First-principles data

Zn2Ge2SbAs3 in C2 by DFT-PBEsol => calculated band gap 0.0 eV
Rb4HfTe4 in I-42m, (110) facet, 5.2-Å-thick slab by DFT-PBEsol => calculated band gap 2.0 eV
Mg2Zn2Te3Se in Pm by MN12-SX => calculated band gap 2.4 eV
Sr2Pt8Sb5P7 in P1 by SCAN0 => calculated band gap 1.4 eV
L12 MnNi3 in Pm-3m, (311) facet, 4.2-Å-thick slab by DFT-HSE06 => calculated band gap 0.0 eV [observed: bulk MnNi3 (ordered fcc, Pm-3m): band gap = 0 eV (metallic, no gap)]
LiO2Cl in P42/ncm by GW (G0W0 from PBEsol) => calculated band gap 5.9 eV
BaSr2Ga2Si2, thin film exposing the (010) face, ~12 Å thick, indexed on the ordered crystal's axes, outermost Ba replaced by Ca by HISS => calculated band gap 0.0 eV
YNi2Zn4, thin film exposing the (100) face, ~10 Å thick, indexed on the ordered crystal's axes, outermost Zn replaced by Ag by DFT-HSE06 => calculated band gap 0.0 eV
Ni2InSnBi2 in P42/mcm by DFT (LDA) => calculated band gap 0.0 eV
CV2, thin film exposing the (110) face, thickness ≈ 7 Å by TASK (remark: doubtful: so small a gap may close between the k-points) => calculated band gap 0.0 eV
Pd5Se in C2/m by DFT-PBEsol => calculated band gap 0.0 eV
WMoPt4 in P4/mmm by rev-vdW-DF2 => calculated band gap 0.0 eV
Pt2AgGa2 in P4/mbm, (100) surface, 11.1 Å film by DFT-HSE06 => calculated band gap 0.0 eV
MgCoGa2, thin film exposing the (010) face, ~7 Å thick, indexed on the ordered crystal's axes, outermost Ga replaced by Sn by HSE12s => calculated band gap 0.0 eV
NbNi2Te2Se in P21/m, freestanding sheet, 2-layer slab by DFT-PBEsol => calculated band gap 0.0 eV
Cu2NiAsS4 in I-42m, (100) facet, 5.2-Å-thick slab by DFT-HSE06 => calculated band gap 0.0 eV
Pd2Cu2InSn in I4mm by vdW-DF2 => calculated band gap 0.0 eV
RhPd8 in I4/mmm, (110) facet, 5.8-Å-thick slab by DFT-HSE06 => calculated band gap 0.0 eV
Y2SSeH2 in P-3m1, (11-20) facet, 7.5-Å-thick slab by SG4 => calculated band gap 1.9 eV
tantalum dioxide in P21/c, (010) facet, 7.2-Å-thick slab by optB88-vdW => calculated band gap 0.4 eV [observed: TaO2 (P42/mnm): band gap = 0.3 eV (film, spectroscopic ellipsometry)]
Zr2Ti3RuN6 in C2/m, (010) facet, 13.8-Å-thick slab by DFT-r2SCAN => calculated band gap 0.0 eV
LaPSe in Pnma by DFT-PBEsol => calculated band gap 0.5 eV
Ra2TeH2 in I4/mmm by HSEsol => calculated band gap 2.4 eV
MgZn2O3 in C2221, (110) surface, 12.9 Å film by DFT-HSE06 => calculated band gap 2.9 eV [observed: MgZn2O3 (alloy, P63mc): band gap = 3.99 eV (film, optical transmission)]